r²SCAN+D3(BJ) gives CN₂OS₂ (P2₁2₁2₁) a softest optical mode frequency at q = 0 (negative if unstable) of 43.57 1/cm.
r2SCAN gives HfCoGe₂ (P4/nmm) (biaxially strained by +3% in the (110) plane) a volume per atom of 16.3 Å^3/atom.
PBEsol gives LiYSSe (R3m) a hole eff. mass (directional harmonic avg.) of 0.759 m₀, a shear modulus (VRH average) of 29.48 GPa, a Young's modulus (Voigt–Reuss–Hill average) of 73.57 GPa, a single-crystal elastic constant C11 of 108.0 GPa and a single-crystal elastic constant C12 of 30.91 GPa.
PBEsol predicts that Cu₄SnSiS₆ (Cm) has a theoretical band-gap energy of 0.29 eV. In experiments on Cu2Sn0.5Si0.5S3 (alloy, Cc), the band gap is 1.4 eV.
r²SCAN+rVV10+SOC predicts that ZrAuF₆ (P1̄) has a volume per atom of 14.8 Å^3/atom.
r2SCAN gives Pd₃RuSi₈ (Pm3̄m) a theoretical band-gap energy of 0.00 eV.
HSE06 predicts that Ba₂SrCaS₄ (P2/m) (+0.75% [100] uniaxial strain) has a theoretical direct gap Eg,dir of 3.141 eV, a strain energy of 0.337 meV atom⁻¹ and a tension-positive uniaxial stress of 0.498 GPa.
r2SCAN predicts that Pb₃CdSnTe₅ (R3m) has a volume per atom of 32.9 Å^3/atom.